First-principles data

Compound & Space group & System & Method & Remark & Result & observed \\
\hline
NaSb & P21/c & - & PBE0 & - & V/N 29.8 Å^3/atom & volume = 29.80 Å³/atom (diffraction) \\
orthorhombic Na3VB6O13 & P2_12_12_1, #19 & - & PBE0 & it relaxed far from the starting structure & V/N 10.9 Å^3/atom & volume = 10.77 Å³/atom (273 K, diffraction) \\
cubic CeAl2 (cerium dialuminide) & Fd-3m, #227 & - & rVV10 & - & c33 144 GPa; c44 45.2 GPa; c66 45.2 GPa & - \\
potassium blue bronze (K3Mo10O30) & - & - & DFT-PBE & - & longitudinal wave velocity v_l 4.39 km s⁻¹; S-wave velocity V_S 2.57 km s⁻¹; T_D 295 K & K0.30MoO3 (alloy, C2/m): Debye temperature = 320 K (calorimetric, low-temperature specific heat) \\
θ-copper dialuminide & I4/mcm, #140 & - & MS2 & - & c33 211 GPa; c44 33.5 GPa; c66 52.8 GPa & - \\
L12 FeNi3 & Pm-3m, #221 & - & MS2 & - & net magnetic moment μ 1.36 μB/atom & saturation moment per atom = 1.183 μB (magnetic induction) \\
orthorhombic BaNiF4 (barium nickel fluoride) & Cmc2_1, #36 & - & r2SCAN+D3 & - & enthalpy of formation -3.25 eV atom⁻¹ & - \\
rock salt europium selenide & - & - & DFT-PBEsol & - & a-axis length 5.974 Å & a = 6.191 Å \\
rhombohedral LiCa3OsO6 & R-3c, #167 & - & SCAN & - & a-axis length 9.230 Å; c lattice constant 10.717 Å & a = 9.274, c = 10.78 Å (290 K, diffraction) \\
monoclinic YCd4O(BO3)3 & Cm, #8 & at the r2SCAN geometry & G0W0@r2SCAN, plus r2SCAN's shift by spin-orbit coupling & - & calculated minimum direct band gap 4.50 eV & - \\
V4O7 & P-1 & - & revTPSS & - & calculated energy band gap 0.00 eV & band gap = 0.15 eV \\
dolomite CaMg(CO3)2 & R-3 & - & DFT-r2SCAN & - & energy required to separate the solid into free neutral atoms 5.93 eV atom⁻¹ & - \\
monoclinic Pb7Bi4Se13 & C2/m, #12 & - & DFT-PBEsol & - & V/N 28.6 Å^3/atom & volume = 28.43 Å³/atom (100 K, diffraction) \\
rhombohedral Na3Li(SO4)2·6H2O & R3c, #161 & - & DFT-HSE06 & - & calculated minimum direct band gap 7.00 eV & - \\
Nb2AlC MAX phase & - & - & DFT-PBEsol & - & c33 306 GPa; c44 147 GPa; c66 117 GPa & - \\
tetragonal Na2MnGe2Se6 & I4/mcm, #140 & - & optB88-vdW & - & calculated energy band gap 0.93 eV & optical gap = 1.93 eV (an indirect gap, at an unstated temperature, by UV-vis-NIR spectroscopy) \\